First-principles data

Compound & Space group & Case & Theory & Remark & Result & expt. \\
\hline
PtNi3Si4 & P4mm & - & PBE & - & a 3.239 angstrom; lattice parameter c 9.592 angstrom; theoretical density 7.977 g/cm3; average nearest-neighbor distance ⟨d$_{NN}$⟩ 2.335 angstrom & - \\
TaScO$_{4}$ & Cmc2$_{1}$, No. 36 & - & PBE & doubtful & m$_{h}$* (harmonic average over directions) 1.465 m₀ & - \\
AlGaNAs & P3m1, No. 156 & - & PBEsol & - & near-Fermi-level density of states (DOS, window half-width ≈ 0.2 eV) 0.079 states/eV per atom & - \\
Sr$_{5}$Si$_{3}$ & I4/mcm, No. 140 & +1% isotropic strain within the (001) plane & PBE & - & volume 32.8 Å³/atom & unstrained Sr5Si3 (I4/mcm): volume 32.17 Å³/atom (298 K, diffraction) \\
YHg & Pm-3m & +1% biaxial strain in the (001) plane & PET-OMat-S (machine-learned potential) & - & total energy per atom referenced to zero strain 1.355 meV/atom; average in-plane normal stress (+ tensile, − compressive) 0.834 GPa & - \\
Y2Sc2GaN5 & R3m & - & PBE & - & electron effective mass m* 0.28 m₀ & - \\
Pd$_{2}$CaAs$_{2}$ & I4/mmm, No. 139 & - & PBEsol & - & a 4.281 angstrom; lattice parameter c 10.14 angstrom; theoretical density 7.199 g/cm3; average nearest-neighbor distance ⟨d$_{NN}$⟩ 2.639 angstrom & a = 4.299, c = 10.102 Å \\
La2TiFeO6 & P4/mmm & - & r2SCAN & doubtful: it includes the strain energy of another functional's geometry & formation energy -3.13 eV atom⁻¹ & - \\
Mg$_{2}$Cd$_{5}$S$_{7}$ & R3m, No. 160 & - & PBEsol & - & volume 24.1 Å³/atom & - \\
PbGeSiN$_{4}$ & I2$_{1}$2$_{1}$2$_{1}$, No. 24 & - & PBEsol & - & volume 12.3 Å³/atom & - \\
VMoS$_{3}$Se & P3m1, No. 156 & -3.6% isotropic strain within the (0001) plane & PBE+D3(BJ) & - & magnetization M 0.10 μB per atom & - \\
NbLaO$_{3}$ & Pm-3m, No. 221 & - & SevenNet-l3i5 (machine-learned potential) & without LO-TO splitting & highest Γ-point phonon frequency 664 cm-1 & - \\